compound	symmetry	experiment	method	remark	calculated band gap [eV]
NaSrZrSbO6	#216	-	HSE06 hybrid DFT	-	5.4
TiSnO4	#35	-	r²SCAN+rVV10	-	2.4
MgGa10O16	R3m	-	HSE06 hybrid DFT	-	4.1
rhombohedral Al4C3	-	band gap 3.0 eV (approximate value)	GW (G0W0 from r²SCAN)	-	2.4
ErAgW2O8	C2/m	-	HSE06 hybrid DFT	4f levels left out	4.6
Ca4BiBr5	C2/m	-	HSE06 hybrid DFT	-	1.9
Na2W2O7	#2	-	HSE06 hybrid DFT	-	4.9
FeZrSbO6	P312	-	HSE06 hybrid DFT	-	3.6
HfSbTe	#71	-	r2SCAN meta-GGA	-	0.0
CuSbS3	#14	-	HSE06 hybrid DFT	-	1.7
MgIn2Te4	#82	-	HSE06 hybrid DFT	-	2.0
MnIn2F6	#2	-	r²SCAN+U	-	2.7
Ba3Ru2TaO9	#194	-	r2SCAN meta-GGA	-	0.0
ZrNbO4F	#17	-	HSE06 hybrid DFT	-	4.8
WFe22B6	F-43m	-	r2SCAN meta-GGA	-	0.0
SiP4O12	#60	-	r2SCAN meta-GGA	-	6.5
CuZn2InSe4	#121	-	DD-RSH-CAM with spin-orbit coupling	-	1.9
GaTi4N3	#194	-	r2SCAN meta-GGA	-	0.0
Mg2CdO3	P-3m1	-	DFT (PBEsol)	-	2.1
PrAg3Se3	#162	-	HSE06 hybrid DFT	4f levels left out	1.6
NaLuMgMoO6	#4	-	HSE06 hybrid DFT	-	4.0
CrTiNbSe4	#8	-	HSE06 hybrid DFT	-	0.0
BiGaO3	#54	-	r²SCANh	-	3.1
ordered ZnTe0.2Se0.8	#119	-	r²SCAN+rVV10	-	1.6
BaAu2SiSe4	#23	-	DD-RSH-CAM with spin-orbit coupling	-	1.6
AlAsO3	#62	-	HSE06 hybrid DFT	-	4.9
chalcopyrite AgInS2	-	band gap 1.87 eV (chalcopyrite, direct)	HSEsol	-	1.4
CuIn5Te8	P-4	CuIn5Te8 (alloy, I-42m): band gap 0.94 eV (UV-vis absorption)	HSE06 hybrid DFT	-	1.1
Mg2CdZnS4	#121	-	HSE06 hybrid DFT	-	3.4
Ca2V2O7	#2	-	r2SCAN meta-GGA	-	3.7
Y4Zn2O	#12	-	r2SCAN meta-GGA	-	0.0
MgSiAsP	#24	-	HSE06 hybrid DFT	-	1.9